First-principles data

At the r2SCAN+rVV10 level, the (100) surface of defect chalcopyrite HgAl2Se4 (I-4, #82) shows an ionisation energy I at the semilocal level of 6.87 eV and an electron affinity at the semilocal level of 4.91 eV.
At the r2SCAN+U level, KBaNiF7 (P21, #4) shows a V/N of 17.2 Å^3/atom.
According to r²SCAN, K3AlH6 (P21/c, #14) has a crystal density of 1.65 g/cm3 and an E_coh of 2.32 eV/atom.
At the r2SCAN+rVV10 level, Sr2TiGeO6 (Fm-3m) shows an E_form of -3.06 eV/atom.
At the PBE level, Pd(100) strained by −2% and exposed to Au at a flux of 0.5 ML/s at 330 K shows a downward interlayer diffusion barrier of 0.483 eV.
At the r2SCAN+D4 level, MoO2Cl2 (Cc, #9) shows a V/N of 21.2 Å^3/atom.
According to r2SCAN+rVV10, Hf2P3S (P4/nmm, #129) has a calculated energy gap of 0.00 eV.
According to r²SCAN, NiIn2 (Cmcm) has a crystal density of 8.26 g/cm3, a signed distance to the hull of all other phases (positive above) of 15 meV atom⁻¹, an E_coh of 3.33 eV/atom and a DOS at the Fermi level of 0.38 per eV per atom.
According to r²SCAN, U2O2TeS (P4mm, #99) (remark: the magnetic order is undecided) has a largest atomic magnetic moment of 1.87 Bohr magnetons, a net magnetization of 0.40 T, an absolute spin polarisation at the Fermi level of 100 % and a ferromagnetic stabilization energy relative to the lowest competing magnetic order of 1 meV per magnetic atom.
According to r²SCAN, Mo2SbS2 (P21/m, #11) has a V/N of 19.2 Å^3/atom. In the lab, it shows a volume of 18.68 Å³/atom (diffraction).
According to r²SCAN, PbMoO4 (P213, #198) has a crystal density of 6.14 g/cm3, a signed distance to the hull of all other phases (positive above) of 30 meV atom⁻¹ and an E_coh of 5.23 eV/atom. In experiments on PbMoO4 (I41/a), the density is 6.95 g/cm³ (X-ray density).
According to r²SCAN, DyPaO4 (R-3m, #166) has an E_form of -4.04 eV/atom.
At the band alignment in G0W0 (on r2SCAN's bands) level, the (001) surface of Li2PbCl6 (C2/m, #12) shows an ionization energy (G0W0) of 9.80 eV and an E_vac − E_CBM (G0W0, most stable face) of 5.86 eV.
According to r2SCAN+rVV10, the (110) surface of Tl2Zn3O4 (C2/c, #15) has a specific surface energy of 0.52 J/m².
At the r2SCAN+rVV10 level, 1T-PtSe2 (P-3m1) shows a crystal density of 9.23 g/cm3, a signed distance to the hull of all other phases (positive above) of -106 meV atom⁻¹, an E_coh of 4.28 eV/atom and a DOS at the Fermi level of 0.08 per eV per atom. Experimentally, PtSe2 (P-3m1) has a density of 9.53 g/cm³.
At the r²SCAN level, LuNiIn (P-62m) shows an E_form of -0.53 eV/atom.